| Compound | Space group | System | Functional | Remark | Result | expt. |
|---|---|---|---|---|---|---|
| MgHg3Se2Te2 | Cmm2 | - | DFT-r2SCAN | - | volume per atom 31.8 Å³/atom | - |
| orthorhombic K₂Li₄BiAs | No. 25 | - | DFT-PBEsol | - | bulk modulus K 18 GPa | - |
| rhombohedral PbHgSe₂ | No. 160 | - | rVV10 | - | effective mass of electrons 0.98 m₀ | - |
| tetragonal PbGe₅ | No. 115 | - | r2SCAN+rVV10 | - | volume per atom 25.3 Å³/atom | - |
| monoclinic CaLaN₄ | No. 5 | constrained to the SrLaN₄ lattice | DFT-HSE06 | - | computed band gap 0.00 eV | - |
| MnCo2Sn | Fm-3m | +1.5% uniaxial strain along [110] | DFT-HSE06 | - | density of states within about 0.2 eV of the Fermi energy 0.567 states/eV per atom; spin polarisation of the electronic states near the Fermi level -61.12 %; largest single-site spin moment (m_max) 4.100 Bohr magnetons | unstrained MnCo2Sn (L2_1, Fm-3m): ordered moment 3.6 μB (for Mn) |
| VAu7 | Fm-3m | on the lattice of VRh7 | DFT-r2SCAN | - | density of states within about 0.2 eV of the Fermi energy 0.486 states/eV per atom; spin polarisation of the electronic states near the Fermi level 45.75 %; largest single-site spin moment (m_max) 2.678 Bohr magnetons | - |
| chalcopyrite zinc tin arsenide | No. 122 | uniaxial strain ε = -2.4% along [001] | M08-SO | - | computed band gap 1.88 eV | unstrained ZnSnAs2 (I-42d): band gap 0.7 eV (polycrystal, thermal gap from Arrhenius slope of high-temperature conductivity) |
| cubic V₃PtN | No. 221 | - | PET-MAD-S 1.6 (machine-learned potential) | - | volume per atom 12.1 Å³/atom | - |
| hexagonal Rb₂Zn₂AsSb | No. 187 | - | DFT-HSE06 | - | volume per atom 31.6 Å³/atom | - |
| monoclinic Na₂Pd₃ | No. 12 | - | DFT-PBEsol | - | density of states within about 0.4 eV of the Fermi energy 0.733 states/eV per atom | - |
| Tl2HSeBr | P21/m | - | GW (G0W0 from HSE06) | - | computed band gap 2.83 eV | - |
| BaCaAuAs | F-43m | - | SevenNet-l3i5 (machine-learned potential) | without LO-TO splitting | ω_max(Γ) 120 1/cm | - |
| triclinic HfSnPtSe₃S₃ | No. 1 | - | DFT-r2SCAN | - | reciprocal of the direction-averaged inverse hole effective mass 0.554 m₀ | - |
| orthorhombic Ta₆Cr₂MoCo₃ | No. 71 | - | DFT-PBEsol | - | net spin moment 0.25 Bohr magnetons per atom | - |
| rhombohedral AuGeAs | No. 160 | - | PBEsol on HSE06 bands + spin-orbit coupling | - | one-third of the trace of the electron mobility tensor at 300 K 1280 cm2/V·s; μ_e,ab (300 K) 1037 cm2/V·s; c-axis electron mobility μ_n (300 K) 1764 cm2/V·s; hole mobility μ_h at 300 K (averaged over directions) 1070 cm2/V·s; μ_h in the basal plane at 300 K 1342 cm2/V·s; μ_h,c (300 K) 525.8 cm2/V·s | - |